First-principles data

α-BiNbO$_4$ / r2SCAN+rVV10 / V/N: 13.8 Å³ per atom [experimental value: volume 13.83 Å³/atom (diffraction)]